## cubic ordered Zn₀.₂₅Cd₀.₇₅O (P4̄3m, #215), neutral missing Zn atom, 32-atom supercell, referenced to the pure elements
PBE+D3(BJ) results
remark: doubtful: it includes the strain energy of another functional's geometry
formation enthalpy: 6.27 eV

## Ca2Ti2MnO8 (C2/m)
DFT (PBEsol) results
formation energy from the elements: -2.91 eV per atom

## gallium selenide GaSe, two-dimensional structure
DFT-LDA results
electron affinity χ: 4.42 eV

## trigonal ordered Sc₀.₅Al₀.₅N (112̄0) surface (P3m1, #156), film 5.0 angstroms in thickness
DFT-LDA results
electron affinity χ: 2.83 eV

## orthorhombic ordered GeS₀.₅Se₀.₅ (Pmc2₁, #26), two-dimensional structure, 2-layer-thick film
r²SCAN+rVV10 results
theoretical min. direct gap: 1.477 eV
experimental value: bulk GeS0.5Se0.5 (alloy, Pnma): smallest direct gap = 1.38 eV (polarised absorption and photoreflectance)

## tetragonal rhodium oxide RhO₂ (001) surface (P4₂/mnm, #136), film 6.2 angstroms in thickness
DFT (PBEsol) results
electron affinity χ: 5.45 eV

## trigonal VSiC₂ (112̄0) surface (P3m1, #156), film 4.7 angstroms in thickness
DFT (PBEsol) results
density of states N(E) averaged over approximately EF ± 0.2 eV: 0.395 states/eV per atom

## tetragonal rubidium lead iodide RbPb₂I₅ (I4/mcm, #140), Se substitutional on I (4-fold site), Se doping level: 10%
DFT-LDA results
total magnetization of the cell: 0.999 μ_B
largest atomic spin magnetic moment: 0.734 μ_B

## cubic Li₂AgCd intermetallic (F4̄3m, #216), (110) facet, film 6.9 angstroms in thickness
DFT (PBE) results
remark: doubtful: it includes the strain energy of another functional's geometry
E_surf: 0.77 J m⁻²

## orthorhombic NbWCN (Pmm2, #25), (010) biaxial strain ε∥ = -4.5%, ordered-cell indexing
DFT (PBEsol) results
lattice parameter a: 2.711 angstrom
b: 3.018 angstrom
unit cell dimension c: 4.848 angstrom

## orthorhombic WMo₂ intermetallic (Fmmm, #69)
MACE-MPA-0 (machine-learned potential) results
average volume per atom: 15.8 Å³ per atom

## barium silicide BaSi, thin film exposing the (100) face, with a thickness of about 7 Å
r²SCAN+D4 results
electron work function: 3.20 eV

## BeZnSTe (R3m), (11-20) surface, 5.9 Å film
HSE06@PBE results
theoretical min. direct gap: 2.228 eV

## InGa2N3 (Cm), (010) surface, 5.0 Å film
PBE+D3(BJ) results
remark: doubtful: it includes the strain energy of another functional's geometry
E_surf: 1.85 J m⁻²

## LaLuO3 (Pnma), (100) surface, 6.0 Å film
DFT (PBE) results
electron affinity χ: 2.21 eV

## orthorhombic Ag₂Ti₂SiGe (Pmn2₁, #31)
DFT (r2SCAN) results
density of states N(E) averaged over approximately EF ± 0.4 eV: 0.690 states/eV per atom

## tetragonal MnFeCo₂ intermetallic (P4/mmm, #123)
MEAM (force field) results
average volume per atom: 11.5 Å³ per atom

## cubic hafnium cobalt germanide Hf₄Co₇Ge₆ (Im3̄m, #229), neutral missing Hf atom, 34-atom supercell, referenced to the pure elements
PET-OMat-S (machine-learned potential) results
formation enthalpy: 2.86 eV

## hexagonal ordered Si₀.₅Ge₀.₅ (101̄0) surface (P6₃mc, #186), 10.2 Å film with H-terminated surfaces
DFT (PBE) results
electron affinity χ: 3.66 eV

## rhombohedral ordered Ca₀.₅Sr₀.₅F₂ (R3̄m, #166)
PBE+D3(BJ) results
average volume per atom: 15.1 Å³ per atom

## rhombohedral CrSiTe₃ (R3̄, #148), neutral antisite Si on the Te sublattice, 30 atoms/cell
DFT-LDA results
remark: doubtful: the moment doesn't fit the electron count, so bands are partly filled on this k-mesh
total magnetization of the cell: 17.76 μ_B
largest atomic spin magnetic moment: 3.170 μ_B

## tetragonal RhPt intermetallic (P4/mmm, #123), (101) facet, film 6.8 angstroms in thickness
r²SCAN+SOC results
density of states N(E) averaged over approximately EF ± 0.2 eV: 1.870 states/eV per atom

## S-MgCuAl₂ (001) surface, film 14.2 angstroms in thickness
DFT (PBE) results
E_surf: 1.38 J m⁻²

## wurtzite ZnSe (P63mc), (10-10) surface, 6.9 Å film
HSE06@PBE results
electron affinity χ: 3.48 eV
experimental value: ZnSe (F-43m): electron affinity = 4.09 eV (300 K)